Simulation summary

With HSE06+D3(BJ), we obtain for C₄HN₅ in P2₁/c, #14 a computed smallest direct gap of 5.170 eV.

Calculations on FePdP in P4/nmm with rVV10 yield a bulk modulus of 159 GPa.

Calculations on VCr₂InB₄ in Pmmm, #47 with PET-OMat-S (machine-learned potential) yield a formation energy of -0.38 eV per atom.

With HSEsol, we obtain for Fe₇SnAl₄ in P3̄m1, #164 a magnetic moment of 1.52 μB per atom.

Calculations on Mg₄NiPtS₈ in C2/m, #12 (-1.6% [100] uniaxial strain) with DFT (r2SCAN) (remark: doubtful: the average over energy may be far from the value at the Fermi level itself, and can even change the other way) yield a density of states within about 0.4 eV of the Fermi level of 0.346 states/eV per atom.

With DFT (r2SCAN), we obtain for Pt₃PdGe₄ in Pm, #6 a formation energy of -0.47 eV per atom.

With hybrid DFT (HSE06), we obtain for Bi₂TeO₆ in Aea2, #41 ((001) in-plane biaxial strain of +0.75%) a computed smallest direct gap of 2.740 eV.

With PBEsol+D3, we obtain for phosphorus trifluoride (PF₃) in Ama2, #40 ((100) in-plane biaxial strain of +1.5%) (remark: doubtful) a hole mass (harmonic mean over directions) of 6.951 m_e.

Calculations on Ru₃CoNiSi₅ in P4mm, #99 (at 8 GPa) with DFT (r2SCAN) yield a volume of 11.4 Å³ per atom.

Calculations on Ba₄PtLi in C2/m, #12 with hybrid DFT (HSE06) yield a volume of 52.7 Å³ per atom.

Calculations on Au₄CdHgBr₈ in Amm2, #38 with hybrid DFT (HSE06) yield a computed band gap of 2.41 eV.

Measurements on C5H8O3S2 (P21/c) at ambient pressure find a volume of 11.37 Å³/atom (150 K, diffraction). Calculations on C5H8O3S2 in P21/c (at 2 GPa) with PET-MAD-S 1.6+D3(BJ) (machine-learned potential) yield a volume of 9.5 Å³ per atom.